Calculated properties

1. zinc-blende CdS [F-43m]: PET-OMat-S (machine-learned potential) volume 26.1 Å3/atom [experimental value: volume = 24.81 Å³/atom (diffraction)]
2. NbN [Amm2, no. 38], Ta-on-Nb substitution, biaxial ε$_{∥}$ = -1.2% on (10-10), 25% Ta: WC electronic density of states near the Fermi level (within about 0.4 eV) 0.119 states/eV per atom
3. chalcopyrite CdGeAs$_{2}$: HSE06@PBE (remark: doubtful: a single step from semilocal orbitals may not be sound here) computed maximum gap around the Fermi energy 0.204 eV, computed E$_{LUMO}$ − E$_{HOMO}$ 0.204 eV [experimental value: band gap = 0.55 eV (chalcopyrite)]
4. PtGe$_{2}$ [Pnnm, no. 58], (100) biaxial strain, ε$_{∥}$ = +1%: GGA-PBE electronic density of states near the Fermi level (within about 0.4 eV) 0.399 states/eV per atom
5. ordered Ga$_{0.8}$Al$_{0.2}$As [Cm, no. 8], Hg-on-Ga substitution (site 2 of 4), substitution level 1/12: r²SCAN unit cell dimension a 6.977 Å, unit-cell parameter b 4.032 Å, unit cell dimension c 16.57 Å, average bond length at the dopant site (4 nearest neighbors) 2.589 Å, per-atom volume change ΔV/V$_{0}$ 1.324 %
6. wurtzite MgO [P63mc]: MACE-MPA-0+D3(BJ) (machine-learned potential) volume 11.8 Å3/atom [experimental value: MgO (Fm-3m): volume = 9.35 Å³/atom (300 K, diffraction)]
7. WMoGeSi$_{3}$ [Cm, no. 8], Ga-on-Ge substitution, 25% Ga-doped: r²SCAN electronic density of states near the Fermi level (within about 0.4 eV) 0.207 states/eV per atom
8. tetragonal SrTiO$_{3}$ [I4/mcm, no. 140], neutral vacant Sr site, simulation box of 40 atoms: WC computed maximum gap around the Fermi energy 1.909 eV, computed E$_{LUMO}$ − E$_{HOMO}$ 0.000 eV [experimental value: SrTiO3 (perovskite, I4/mcm): band gap = 3.25 eV (single crystal, 8 K, time-gated photoluminescence)]
9. HfTi2 [C2/m]: GGA-PBE volume 19.1 Å3/atom
10. AlBP$_{2}$(11-20) surface [P3m1, no. 156], thickness t = 3.5 Å: HSE06@PBE computed bandgap energy 1.91 eV
11. ordered Ge$_{0.3}$Si$_{0.7}$ [Cm, no. 8], Sb-on-Ge substitution (site 2 of 2), substitution level 1/9: SevenNet-l3i5 (machine-learned potential) ΔE$_{sub}$ 0.86 eV
12. BiSb$_{5}$Te$_{6}$ [P3m1, no. 156], Se-on-Te substitution (site 1 of 6), substitution level 1/18: PBE+D3(BJ) (remark: doubtful) ΔE$_{sub}$ -0.13 eV
13. Na2H6SeSO10 [P1, no. 1], neutral S self-interstitial, 40-atom supercell: PBE0+D3(BJ) computed maximum gap around the Fermi energy 4.827 eV, computed E$_{LUMO}$ − E$_{HOMO}$ 4.827 eV
14. L12 LaPd$_{3}$ [Pm-3m, no. 221]: GGA-PBE (remark: doubtful) electronic density of states near the Fermi level (within about 0.2 eV) 0.242 states/eV per atom
15. Cd$_{3}$S$_{2}$Se [P-3m1, no. 164], As-on-S substitution, substitution level 1/8: r²SCAN (remark: doubtful: the average over energy may be far from the value at the Fermi level itself, and can even change the other way) electronic density of states near the Fermi level (within about 0.4 eV) 0.250 states/eV per atom
16. WMo$_{3}$S$_{4}$Se$_{4}$ [P3m1, no. 156], neutral vacant Se site (site 1 of 4), simulation box of 36 atoms: LDA computed maximum gap around the Fermi energy 0.353 eV, computed E$_{LUMO}$ − E$_{HOMO}$ 0.353 eV
17. GaP, (110) slab, ~10 Å thick, outermost P replaced by Sb: PBE+D4 computed bandgap energy 0.00 eV
18. Cd$_{2}$ZnSeSTe [Pmm2, no. 25], neutral vacant Zn site (next to 2 S and 2 Te), simulation box of 24 atoms: GGA-PBE (remark: doubtful: the moment doesn't fit the electron count, so bands are partly filled on this k-mesh) total spin magnetic moment of the cell 0.666 μB, largest atomic spin magnetic moment 0.060 μB
19. Ga2AsSb [P3m1], neutral Sb-on-As antisite, 36-atom cell: WC computed E$_{LUMO}$ − E$_{HOMO}$ 0.000 eV
20. K$_{2}$MoCl$_{6}$(111) surface [Fm-3m, no. 225], thickness t = 16.8 Å: revPBE magnetic moment per atom 0.22 μB/atom
21. BaPbTi$_{2}$O$_{6}$ [I4mm, no. 107]: GGA-PBE computed maximum gap around the Fermi energy 1.851 eV, computed E$_{LUMO}$ − E$_{HOMO}$ 1.851 eV
22. ordered Cd$_{0.25}$Zn$_{0.75}$O [P-4m2, no. 115], neutral Cd interstitial, simulation box of 32 atoms: GGA-PBE maximum displacement of a host atom from its unrelaxed position 2.290 Å
23. alpha-Tl: GGA-PBE volume 31.5 Å3/atom [experimental value: volume = 28.04 Å³/atom (5 K, diffraction)]
24. TlSe(101) surface [I4/mcm, no. 140], thickness t = 5.2 Å: PET-OMAD-S (machine-learned potential) (remark: doubtful: the cells may differ in a second way, such as a distortion that only some of them made, so their differences needn't come from the stated change) E$_{surf}$ 0.25 J/m2